Computed values

Experiment gives NbP (I41md) a highest zone-centre phonon of 391 cm⁻¹ (single crystal, Raman at room temperature). With PET-MAD-S 1.6 (machine-learned potential), we obtain for NbP in I41md, No. 109 (remark: without LO-TO splitting) a top zone-centre optical mode of 359 cm⁻¹.
As measured, CuNi2Sn (Fm-3m) has a volume of 13.05 Å³/atom (diffraction). Calculations on CuNi2Sn in Fm-3m, No. 225 with SevenNet-l3i5 (machine-learned potential) yield an average volume per atom of 13.3 Å³ per atom.
With DFT-PBE, we obtain for CsI2Tl in P4/mmm, No. 123 a formation enthalpy of -1.16 eV/atom.
Calculations on CHfSeZr in R3m, No. 160 (+2.4% biaxial strain in the (0001) plane) with DFT-r2SCAN (remark: doubtful: it includes the strain energy of another functional's geometry) yield a strain energy of 0.547 meV atom⁻¹.